DFT results

With GGA-PBEsol, we obtain for NaBaAgSnS$_{4}$ (I$\bar{4}$) (pressure: 1 GPa) a cell volume per atom of 24.3 Å3/atom. With GGA-PBEsol, we obtain for Sr$_{2}$AuAl$_{7}$ (P$\bar{4}$m2) a cell volume per atom of 21.2 Å3/atom. With r²SCAN, we obtain for TiV$_{2}$O$_{4}$ (Imma) a cell volume per atom of 10.9 Å3/atom. Calculations on MgGeN2 (R-3m) with PBEsol+D3 yield a cell volume per atom of 9.5 Å3/atom. Calculations on CoNiAgCu (Pmm2) with GGA-PBEsol yield a cell volume per atom of 12.3 Å3/atom. With r²SCAN, we obtain for BaLaRuO$_{4}$ (I4mm) a cell volume per atom of 14.6 Å3/atom. With r²SCAN, we obtain for HfSiO$_{4}$ (P4/nbm) a cell volume per atom of 9.6 Å3/atom. Experimentally, HfSiO4 (I41/amd) has a volume of 10.73 Å³/atom (diffraction). Calculations on HfTi$_{2}$InC (P4/mmm) with PET-OMat-S (machine-learned potential) yield a cell volume per atom of 16.4 Å3/atom.